* aluminum nitride (AlN): LDA volume per atom 10.2 A^3/atom [measured: volume = 10.43 Å³/atom (diffraction)]
* chromium titanium sulfide (Cr$_{2}$TiS$_{4}$) [C2/m]: PBEsol volume per atom 16.0 A^3/atom
* lithium copper manganese fluoride (Li$_{4}$Cu$_{2}$Mn$_{3}$F$_{18}$) [C2]: PBE+U volume per atom 11.7 A^3/atom
* tungsten molybdenum sulfide (W$_{3}$MoS$_{8}$) [Imm2], biaxially strained by +1.5% in the (010) plane: PBE+D3(BJ) volume per atom 17.8 A^3/atom